Calculated properties

## silver indium sulfide (Pna2$_1$)
DFT (r2SCAN) results
bulk modulus: 58 GPa
measured: AgInS2 (chalcopyrite, I-42d): bulk modulus 54.1 GPa

## VW (Pm$\bar{3}$m)
DFT (r2SCAN) results
bulk modulus: 259 GPa

## zirconia (P4/n)
DFT (r2SCAN) results
bulk modulus: 209 GPa
measured: ZrO2 (ZrO2 type, 7-coordinated, P21/c): bulk modulus 210 GPa

## Ca$_2$NbMoO$_6$ (P2$_1$/c)
DFT (r2SCAN) results
bulk modulus: 177 GPa

## Lu$_2$NiCrO$_6$ (P2$_1$/c)
r2SCAN+U results
bulk modulus: 198 GPa

## Ru$_2$WO$_6$ (P4$_2$/mnm)
r2SCAN+U results
bulk modulus: 264 GPa

## Li16Cu8V7O28(PO4) (P1)
r2SCAN+U results
bulk modulus: 83 GPa

## VHBr (Pmmn)
r2SCAN+rVV10 results
bulk modulus: 30 GPa

## Pd$_3$AgSe (Pa$\bar{3}$)
DFT (r2SCAN) results
bulk modulus: 125 GPa

## Cr$_3$Ru$_{13}$Si$_{16}$ (R3)
DFT (r2SCAN) results
bulk modulus: 214 GPa

## aluminum orthoborate (C2/m)
DFT (r2SCAN) results
bulk modulus: 256 GPa
measured: AlBO3 (R-3c): bulk modulus 207.2 GPa (synchrotron powder XRD in a diamond anvil cell at room temperature)

## Sr9Ni2Pd19 (R-3m)
DFT (r2SCAN) results
bulk modulus: 94 GPa

## Ti$_7$MnAl$_{24}$ (P4/mmm)
DFT (r2SCAN) results
bulk modulus: 112 GPa

## Mg$_7$FeV$_6$O$_{14}$ (P$\bar{1}$)
r2SCAN+U results
bulk modulus: 175 GPa

## NbRh$_4$Si$_2$ (P4$_2$/mnm)
DFT (r2SCAN) results
bulk modulus: 228 GPa

## LiAgFeNbO$_5$ (Cmc2$_1$)
DFT (r2SCAN) results
bulk modulus: 113 GPa